K₃V₅O₁₄ in P31m | r2SCANh | cell volume per atom 15 Å³ per atom; vs measured: volume 14.72 Å³/atom (100 K, diffraction)
Sr₃ScRhO₆ in R3̄c | HSE06 | computed energy band gap 4.2 eV
CuBSeS in Cc | r2SCAN+rVV10 | formation energy from the elements -0.3 eV/atom
Rb2KMoCl6 in Fm-3m | HSE06 | computed energy band gap 3.6 eV
HfF₄ in C2/c | r2SCAN | calculated density 7.02 g/cc | signed distance to the hull of all other phases (positive above) 6 meV per atom | cohesion energy 6.05 eV/atom; vs measured: density 7.1 g/cm³ (monoclinic, 298 K), cohesive energy 5.97 eV per atom (heats of formation)
SrIr2In2 in I4/mmm, (112) surface | r2SCAN+rVV10 | specific surface energy 1.3 J/m²
AgCu2TaTe4 in I-4, no spin | r2SCAN+rVV10 | formation energy from the elements -0.1 eV/atom
Ag₂HgSiSe₄ in I4̄2m | HSE06 | computed minimum direct band gap 0.99 eV